First-principles data

DD-PBE0 gives Ga3AlPAs3 (Amm2) a theoretical electronic band gap of 1.47 eV.

HSE06 hybrid DFT gives SrAl2S4 (strontium thioaluminate) (I422) (on the lattice of BaAl2S4) a theoretical electronic band gap of 4.62 eV.

PBE0 predicts that In6WO12 (R-3) (-1.2% uniaxial strain along [0001]) has a theoretical electronic band gap of 4.47 eV.

HSE06 hybrid DFT predicts that ScHfIr2 (I4/mmm) has a theoretical electronic band gap of 0.00 eV.

HSE06+D3(BJ) predicts that InGaS3 (Cmc21) (-2% uniaxial strain along [100]) has a theoretical electronic band gap of 2.94 eV. When unstrained InGaS3 (P61) is measured, the band gap is 2.73 eV (imaging spectroscopic ellipsometry).

DFT-LDA gives GaAs (P42/mnm) (+1.2% biaxial strain in the (001) plane) a theoretical electronic band gap of 0.39 eV. Experimentally, unstrained GaAs (sphalerite, F-43m) has a band gap of 1.43 eV (at Γ).

HSE06 hybrid DFT gives FeRhF6 (R-3) a theoretical electronic band gap of 3.04 eV.

DFT (PBEsol) predicts that Zr2NiGa3 (R-3m) has a theoretical electronic band gap of 0.00 eV.

HSE12s predicts that W2SeS2Te (Cm) (+0.5% uniaxial strain along [001]) has a theoretical electronic band gap of 0.71 eV.

revTPSS predicts that Na3VH6 (R-3) (on the lattice of Na3CrH6) has a theoretical electronic band gap of 0.00 eV.

HSE12s gives TaV2SiC4 (P3m1) (at 4.5 GPa) a theoretical electronic band gap of 0.00 eV.

HSE06 hybrid DFT predicts that YPt2Al (R-3m) has a theoretical electronic band gap of 0.00 eV.

DFT-LDA predicts that MoN (molybdenum mononitride) (P6_3/mmc) has a theoretical electronic band gap of 0.00 eV. Measurements on MoN (P63mc) find a band gap of 0 eV (a metal, no gap).

HSE06 hybrid DFT predicts that K2TeO4 (I4/mmm) (remark: doubtful: two programs disagree under PBEsol) has a theoretical electronic band gap of 3.05 eV.

DFT-LDA predicts that ScGaAlN3 (I4mm) (+0.8% uniaxial strain along [001]) has a theoretical electronic band gap of 0.72 eV.

HISS gives ScRhNiCd (F-43m) a theoretical electronic band gap of 0.00 eV.